DFT results

## Sr-Ag-Bi compound Sr₂AgBi [Fm3̄m, #225]
N12 results
cell volume per atom: 32 Å3/atom

## lutetium copper arsenide LuCu₂As₂ [P3̄m1, #164]
MACE-MPA-0 (machine-learned potential) results
cell volume per atom: 18 Å3/atom

## Co-Pd compound Co₇Pd [P6̄m2, #187], (101̄0) biaxial strain, ε = -0.5%
MEAM (force field) results
cell volume per atom: 12 Å3/atom

## Mo-Rh-Co-Ni compound Mo₄Rh₈Co₃Ni [Cm, #8], (010) biaxial strain, ε = -1%
DFT-HSE06 results
remark: doubtful
cell volume per atom: 13 Å3/atom

## Sr-Hg-Ga compound SrHg₂Ga₂ [P4/nmm, #129]
DFT-PBEsol results
cell volume per atom: 23 Å3/atom

## IrPd2 [I4/mmm], at 8 GPa
DFT-PBEsol results
cell volume per atom: 14 Å3/atom

## SnGe6Se3S2Te2 [Imm2], at 4 GPa
DFT-r2SCAN results
cell volume per atom: 23 Å3/atom

## Rb₂SnH₅F [I4mm, #107]
DFT (LDA) results
cell volume per atom: 16 Å3/atom

## Co-Al-Sn compound Co₂AlSn [P4/mmm, #123], ordered P4/mmm structure with 67% unlike-atom pairs
PET-OMat-S (machine-learned potential) results
cell volume per atom: 14 Å3/atom

## potassium indium gallium iodide KIn₂GaI₄ [P2/m, #10]
GAM results
cell volume per atom: 47 Å3/atom

## TaW₃SSe₇ [P3m1, #156], -1% [112̄0] uniaxial strain
rev-vdW-DF2 results
cell volume per atom: 20 Å3/atom

## Ga3Al3P4N2 [P3m1], -3.6% biaxial strain in the (11-20) plane
PBEsol+D3(BJ)-ATM results
cell volume per atom: 16 Å3/atom

## niobium lead carbide Nb₄PbC₂ [R3̄m, #166]
HSEsol results
cell volume per atom: 15 Å3/atom

## Ta-W-Al compound Ta₃WAl₁₂ [Immm, #71], (001) biaxial strain, ε = +1%
DFT-PBEsol results
cell volume per atom: 16 Å3/atom

## titanium manganese oxide TiMnO₃ [R3c, #161], at 2.5 GPa
PET-OMat-S (machine-learned potential) results
cell volume per atom: 11 Å3/atom
experiment: TiMnO3 (R-3) at ambient pressure: volume 10.89 Å³/atom (diffraction)

## La2Au6Al [P-3m1], -0.8% uniaxial strain along [0001]
DFT-HSE06 results
cell volume per atom: 22 Å3/atom

## PdO₂F [C222₁, #20]
DFT-PBEsol results
cell volume per atom: 11 Å3/atom

## Ta-V-Cu compound TaV₃Cu₂ [C2/m, #12]
PET-OMAD-S (machine-learned potential) results
cell volume per atom: 13 Å3/atom

## Pu-Rh compound PuRh₃ [Pm3̄m, #221], (110) biaxial strain, ε = +3%
DFT-PBEsol results
cell volume per atom: 16 Å3/atom
experiment: unstrained PuRh3 (Pm-3m): volume 16.51 Å³/atom (diffraction)

## Pb2Bi2Te5 [P-3m1]
r2SCAN+rVV10 results
cell volume per atom: 34 Å3/atom

## W-Ta-Ni compound W₅TaNi₂ [P4̄m2, #115]
DFT-HSE06 results
cell volume per atom: 15 Å3/atom

## Ti2Mo8AlNi [P-1], at 6 GPa
DFT-r2SCAN results
cell volume per atom: 15 Å3/atom

## Ta-Ru compound TaRu [P4/mmm, #123], (100) biaxial strain, ε = -0.5%
DFT-r2SCAN results
cell volume per atom: 16 Å3/atom
experiment: unstrained TaRu (P4/mmm): volume 15.96 Å³/atom (diffraction)

## In₅N₃As₂ [C2, #5]
PET-OMat-S (machine-learned potential) results
cell volume per atom: 20 Å3/atom

## niobium sulfide NbS₂ [P6₃mc, #186]
DFT (LDA) results
cell volume per atom: 18 Å3/atom

## RuCu2O5 [I4mm]
rev-vdW-DF2 results
cell volume per atom: 17 Å3/atom

## Hf2LiNi3Al2 [P3m1]
DFT-PBEsol results
cell volume per atom: 14 Å3/atom

## magnesium molybdenum oxide Mg₃MoO₆ [C2/m, #12]
PET-OMAD-S (machine-learned potential) results
cell volume per atom: 11 Å3/atom

## InAl₃PSb₃ [R3m, #160]
OFR2 results
cell volume per atom: 28 Å3/atom

## C₆H₈N₂O₂ [P2₁/c, #14], at 2 GPa
MACE-MPA-0+D3(BJ) (machine-learned potential) results
remark: doubtful: it relaxed to a cell whose proportions differ from the given one's by over 8%
cell volume per atom: 9 Å3/atom
experiment: C6H8N2O2 (P21/c) at ambient pressure: volume 9.31 Å³/atom (293 K, diffraction)

## Sc-Zr-Fe compound Sc₄ZrFe₅ [P4/mmm, #123], at 2 GPa
DFT-r2SCAN results
remark: doubtful: the cell's symmetry or starting geometry may have kept it from a lower structure
cell volume per atom: 17 Å3/atom

## Nb-Ni compound NbNi₂ [P6₃/mmc, #194]
SevenNet-l3i5 (machine-learned potential) results
cell volume per atom: 13 Å3/atom